DFT results

Compound; Space group; Case; Functional; Result; experimental value
ordered Sc0.5Al0.5N; #129; +0.8% equibiaxial strain in (001); DFT-r2SCAN; "lattice parameter a 3.106 angstrom; unit cell dimension c 8.397 angstrom; mass density 4.098 g/cm3; mean nearest-neighbour (NN) spacing 1.997 angstrom; minimum first-shell distance around Sc 2.121 angstrom; d_max from Sc to its first coordination shell 2.324 angstrom"; -
CaCN2; R-3m; -; DFT-PBEsol; "lattice parameter a 3.657 angstrom; unit cell dimension c 14.77 angstrom; mass density 2.333 g/cm3; mean nearest-neighbour (NN) spacing 1.536 angstrom"; a = 3.701, c = 14.714 Å (diffraction), density = 2.29 g/cm³ (hexagonal, 298 K)
GaBNP; #156; -; DFT-PBEsol; "lattice parameter a 3.179 angstrom; unit cell dimension c 5.352 angstrom; mass density 4.448 g/cm3; mean nearest-neighbour (NN) spacing 1.773 angstrom; minimum first-shell distance around P 1.976 angstrom; d_max from P to its first coordination shell 1.976 angstrom"; -
Ge2Si; I41/amd; +1% biaxial strain in the (001) plane; DFT-PBEsol; "lattice parameter a 4.002 angstrom; unit cell dimension c 16.63 angstrom; mass density 4.324 g/cm3; mean nearest-neighbour (NN) spacing 2.420 angstrom; minimum first-shell distance around Ge 2.420 angstrom; d_max from Ge to its first coordination shell 2.461 angstrom"; -
B19 WIr; -; +1.5% equibiaxial strain in (001); DFT-PBEsol; "lattice parameter a 4.508 angstrom; b 2.798 angstrom; unit cell dimension c 4.764 angstrom; mass density 20.79 g/cm3; mean nearest-neighbour (NN) spacing 2.745 angstrom; minimum first-shell distance around W 2.745 angstrom"; WIr (Pmma): a = 4.452, b = 2.76, c = 4.811 Å (on the paper's own axes)
HT-LiCoO2; -; +1.2% equibiaxial strain in (0001); DFT-PBEsol; "lattice parameter a 2.849 angstrom; unit cell dimension c 13.69 angstrom; mass density 5.067 g/cm3; mean nearest-neighbour (NN) spacing 1.961 angstrom; minimum first-shell distance around Co 1.917 angstrom; d_max from Co to its first coordination shell 1.917 angstrom"; unstrained LiCoO2 (layered rhombohedral, R-3m): a = 2.817, c = 14.045 Å, density = 5.05 g/cm³
zinc-blende InP; F-43m; -1% uniaxial strain along [111]; DFT-PBEsol; "lattice parameter a 5.863 angstrom; mass density 4.804 g/cm3; mean nearest-neighbour (NN) spacing 2.533 angstrom; minimum first-shell distance around P 2.533 angstrom; d_max from P to its first coordination shell 2.541 angstrom; average strain perpendicular to the loading direction 0.240 %"; unstrained InP (F-43m): a = 5.87 Å (300 K), density = 4.8 g/cm³ (given as specific gravity)
marcasite FeS2; Pnnm; at 10 GPa; DFT-PBEsol; "lattice parameter a 4.289 angstrom; b 5.255 angstrom; unit cell dimension c 3.291 angstrom; mass density 5.371 g/cm3; mean nearest-neighbour (NN) spacing 2.158 angstrom; minimum first-shell distance around Fe 2.158 angstrom"; "FeS2 (marcasite, Pnnm): a = 4.447, b = 5.429, c = 3.385 Å (single crystal, 160 K, Pnnm setting, single-crystal X-ray diffraction, on the paper's own axes); FeS2 (marcasite, Pnnm) at ambient pressure: density = 4.88 g/cm³"
HfTaNb2N4; P-6m2; -; DFT-PBEsol; "lattice parameter a 2.987 angstrom; unit cell dimension c 11.03 angstrom; mass density 11.72 g/cm3; mean nearest-neighbour (NN) spacing 2.193 angstrom"; -
delafossite AgInO2; R-3m; -; DFT-PBEsol; "lattice parameter a 3.286 angstrom; unit cell dimension c 18.82 angstrom; mass density 7.213 g/cm3; mean nearest-neighbour (NN) spacing 2.090 angstrom; minimum first-shell distance around Ag 2.059 angstrom; d_max from Ag to its first coordination shell 2.059 angstrom"; a = 3.276, c = 18.875 Å (3-layer polytype, powder X-ray diffraction)
intermetallic MgNi2Sn; #225; -; DFT-PBEsol; "lattice parameter a 6.092 angstrom; mass density 7.648 g/cm3; mean nearest-neighbour (NN) spacing 2.638 angstrom"; a = 6.097 Å (D0_3)
A15 Nb3Sn; #223; -; DFT-r2SCAN; "lattice parameter a 5.305 angstrom; mass density 8.841 g/cm3; mean nearest-neighbour (NN) spacing 2.731 angstrom"; a = 5.292 Å (β-W type, sintered at 1000 C), density = 8.92 g/cm³ (Cr3Si type, from X-ray cell, X-ray density)